Calculations on cubic zinc-blende (F-43m) Al0.67Sc0.33N with 6.25% O on the anion sublattice and compensating cation vacancies on 2.08% of cation sites (stress-free, Al31Sc16N45O3 SQS supercell, one configuration) with DFT-PBEsol (remark: not checked against measurements) yield a unit-cell dimension a of 4.531 Å.

With DFT-r2SCAN, we obtain for Zn-Ti co-doped wurtzite AlN with 16.7% Zn and 16.7% Ti on the cation sites ((0001) film, biaxial strain ε = -3%, one quasi-random cation arrangement in an Al32Zn8Ti8N48 cell) (remark: not checked against measurements) a unit-cell dimension a of 3.073 Å and a c lattice parameter of 5.152 Å.

Calculations on Al0.83Sc0.17N with 4.17% cation-site Y doping in the layered-hexagonal (h-BN-type) phase, layers held planar (stress-free, Al38Sc8Y2N48 SQS supercell, one configuration) with DFT (LDA) (remark: not checked against measurements) yield a unit-cell dimension a of 3.369 Å and a c lattice parameter of 4.226 Å.

Calculations on Ce-substituted Pca2₁ Hf0.25Zr0.75O2, 3.12% of cation sites (stress-free, Zr24Hf7CeO64 SQS supercell, one configuration) with r²SCAN+rVV10 yield a unit-cell dimension a of 5.271 Å, a unit-cell edge b of 5.065 Å and a c lattice parameter of 5.087 Å.

Calculations on hexagonal Ti2AlN [P63/mmc, #194] with DFT-r2SCAN yield a length of lattice vector a of 2.977 Å and a unit-cell parameter c of 13.621 Å. Measurements on it find a = 2.98, c = 13.61 Å (MAX phase).

Calculations on rutile TiO2 with 1 Nd for Ti and 1 Ta for Ti in 8 formula units (lowest arrangement found, stress-free, space group P1, the ideal rutile cell's axes a ≤ b) with DFT (LDA) (remark: not checked against measurements; functionals give different forms of the rutile cell) yield a length of lattice vector a of 4.642 Å, a cell parameter along the b axis of 4.692 Å, a unit cell parameter c of 3.034 Å, a volume per formula unit of 33.02 Å3 and a largest deviation of α, β or γ from 90° of 1.9 deg.

Calculations on Mn-substituted polar orthorhombic ZrO2 with Mn on 6.25% of cation sites and 3.12% of the O sites vacant to compensate it (stress-free, Zr30Mn2O62 SQS supercell, one configuration) with DFT-PBEsol (remark: not checked against measurements) yield a unit-cell dimension a of 5.245 Å, a unit-cell edge b of 5.044 Å and a c lattice parameter of 5.096 Å.

With DFT-r2SCAN, we obtain for orthorhombic LuNiGa2 [Cmcm, #63] (axes a < c < b) a length of lattice vector a of 4.061 Å, a unit-cell edge length b of 9.789 Å and a unit-cell parameter c of 6.532 Å.

Calculations on zinc blende GaN co-doped with 8.33% Zn and 8.33% Zr on the cation sites (stress-free, Ga40Zn4Zr4N48 SQS supercell, one configuration) with DFT-PBEsol (remark: not checked against measurements) yield a unit-cell dimension a of 4.544 Å.

With r²SCAN+rVV10, we obtain for the 180° polarization domain wall on (21-30) in wurtzite-structure Ga0.870Sc0.130N (kinked IDB*, kink spacing 2½ cells, migrating by kink motion, single random configuration of 216 sites) a single-domain lattice parameter a of 3.220 Å and a single-domain lattice parameter c of 5.198 Å.

Calculations on Sn-doped BaTiO3 perovskite (5 Sn replacing Ti per 8 f.u.) (one quasi-random cell, stress-free, space group Amm2, pseudocubic axes a ≤ b ≤ c) with DFT-PBEsol (remark: not checked against measurements) yield a length of lattice vector a of 4.052 Å, a cell parameter along the b axis of 4.087 Å, a unit cell parameter c of 4.087 Å, a volume per formula unit of 67.68 Å3, an average cation–anion–cation bond angle between linked octahedra of 177.1 deg and a largest deviation of α, β or γ from 90° of 0.1 deg.

With DFT-r2SCAN, we obtain for cubic Ni2Zn3Si [Fd-3m, #227] a length of lattice vector a of 10.590 Å. Measurements on it find a = 10.718 Å (eta (unfilled Ti2Ni type)).

Calculations on wurtzite GaN with Y on 33.3% of the cation sites (stress-free, one quasi-random Ga32Y16N48 cell) with DFT-PBEsol (remark: not checked against measurements) yield a unit-cell dimension a of 3.397 Å and a c lattice parameter of 5.293 Å.

With DFT-r2SCAN, we obtain for orthorhombic La2Rh3Si5 [Ibam, #72] (with b the longest axis and c the shortest) a length of lattice vector a of 10.020 Å, a unit-cell edge length b of 11.907 Å and a unit-cell parameter c of 5.871 Å.

Calculations on cubic zinc-blende Zn0.67Mg0.33O with Y substituted on 8.33% of the cation sites and 4.17% of the cation sites left vacant for charge compensation (stress-free, Zn26Mg16Y4O48 SQS supercell, one configuration) with DFT (LDA) (remark: not checked against measurements) yield a unit-cell dimension a of 4.527 Å.

With DFT-PBEsol, we obtain for rutile TiO2 with 1 Ga for Ti and 1 interstitial H in 8 formula units (lowest arrangement found, stress-free, space group P1, the ideal rutile cell's axes a ≤ b) (remark: not checked against measurements) a length of lattice vector a of 4.544 Å, a cell parameter along the b axis of 4.667 Å, a unit cell parameter c of 2.950 Å, a volume per formula unit of 31.27 Å3 and a largest deviation of α, β or γ from 90° of 0.8 deg.

Calculations on W3CoB3 [Cmcm] (axes a < b < c) with DFT-r2SCAN yield a length of lattice vector a of 3.168 Å, a unit-cell edge length b of 8.411 Å and a unit-cell parameter c of 10.726 Å. As measured, it has a = 3.173, b = 8.422, c = 10.728 Å (on the paper's own axes).

Calculations on wurtzite Al0.75Sc0.25N with 8.33% B on the cation sublattice ((0001) film, biaxial strain ε = +1%, one quasi-random cation arrangement in an Al32Sc12B4N48 cell) with DFT-r2SCAN (remark: not checked against measurements) yield a unit-cell dimension a of 3.242 Å and a c lattice parameter of 4.919 Å.

With DFT-PBEsol, we obtain for NiAs-type rhodium monotelluride a length of lattice vector a of 4.0086 Å and a unit-cell parameter c of 5.6022 Å. In experiments on it, a = 3.99, c = 5.66 Å (NiAs type, X-ray diffraction).

Calculations on planar-constrained hexagonal h-GaN with 12.5% of the cations replaced by Zn and 4.17% by Mo (stress-free, Ga40Zn6Mo2N48 SQS supercell, one configuration) with DFT-r2SCAN (remark: not checked against measurements) yield a unit-cell dimension a of 3.317 Å and a c lattice parameter of 4.769 Å.

With r²SCAN+rVV10, we obtain for Ruddlesden-Popper-type Sr2ZrO4 ((001)-oriented film, -2% in-plane biaxial strain, Pbca phase, ideal RP cell axes, a ≤ b) (remark: not checked against measurements) a length of lattice vector a of 4.057 Å, a cell parameter along the b axis of 4.057 Å, a unit cell parameter c of 12.916 Å, a volume per formula unit of 106.31 Å3 and an average cation–anion–cation bond angle between linked octahedra of 156.3 deg.

With r²SCAN+rVV10, we obtain for wurtzite-type ZnO containing 4.17 at.% substitutional sulfur on an anion basis (no external stress, supercell composition Zn48O46S2) (remark: not checked against measurements) a unit-cell dimension a of 3.247 Å and a c lattice parameter of 5.235 Å.

Calculations on cubic Li2AgSn [F-43m, #216] with RPBE yield a length of lattice vector a of 6.681 Å. In the lab, it shows a = 6.552 Å (Li2EX series).

Calculations on Si-substituted Pca2₁ ZrO2, 6.25% of cation sites ((111) film, biaxial strain ε = 0%, one quasi-random cation arrangement in a Zr30Si2O64 cell) with DFT-r2SCAN (remark: not checked against measurements) yield a unit-cell dimension a of 5.310 Å, a unit-cell edge b of 5.064 Å and a c lattice parameter of 5.070 Å.

Calculations on ZnO with 16.7% cation-site Mg doping in the layered-hexagonal (h-BN-type) phase, layers held planar (+2% biaxial strain relative to the wurtzite phase's (0001) plane, one Zn40Mg8O48 SQS cell) with r²SCAN+rVV10 (remark: not checked against measurements) yield a unit-cell dimension a of 3.296 Å and a c lattice parameter of 4.621 Å.

With r²SCAN+rVV10, we obtain for perovskite-phase GdAlO3 (Pnma, cell relaxed at zero pressure, pseudocubic frame with a ≤ b ≤ c) a length of lattice vector a of 3.703 Å, a cell parameter along the b axis of 3.712 Å, a unit cell parameter c of 3.712 Å and a volume per formula unit of 51.02 Å3.

With DFT-PBEsol, we obtain for rutile TiO2 codoped with 4 In_Ti and 4 Ta_Ti per 8 f.u. (most favorable arrangement found, cell and ions relaxed, space group P-421m, axes referred to ideal rutile, a ≤ b) (remark: not checked against measurements) a length of lattice vector a of 4.788 Å, a cell parameter along the b axis of 4.788 Å, a unit cell parameter c of 3.214 Å and a volume per formula unit of 36.85 Å3.

With DFT (LDA), we obtain for rock salt Al0.75Sc0.25N with Zr on 18.8% of the cation sites and compensating vacancies on 6.25% of the cation sites (stress-free, one quasi-random Al24Sc12Zr9N48 cell) (remark: not checked against measurements) a unit-cell dimension a of 4.267 Å.

With DFT-PBEsol, we obtain for Mg-Zr co-doped wurtzite GaN with 25% Mg and 25% Zr on the cation sites (stress-free, Ga24Mg12Zr12N48 SQS supercell, one configuration) (remark: not checked against measurements) a unit-cell dimension a of 3.355 Å and a c lattice parameter of 5.179 Å.

With DFT-r2SCAN, we obtain for Be-substituted polar orthorhombic ZrO2 with Be on 3.12% of cation sites and 1.56% of the O sites vacant to compensate it (stress-free, Zr31BeO63 SQS supercell, one configuration) (remark: not checked against measurements) a unit-cell dimension a of 5.286 Å, a unit-cell edge b of 5.089 Å and a c lattice parameter of 5.089 Å.

With r²SCAN+rVV10, we obtain for w-ZnO:Mg with Mg at 50% of cation sites, filling adjacent (0001) cation layers successively (no external stress, supercell composition Zn24Mg24O48) (remark: not checked against measurements) a unit-cell dimension a of 3.252 Å and a c lattice parameter of 5.119 Å.

With DFT-r2SCAN, we obtain for Al5Mo [R-3c] an a_hex of 4.904 Å and a cell dimension c referred to hexagonal axes of 26.212 Å.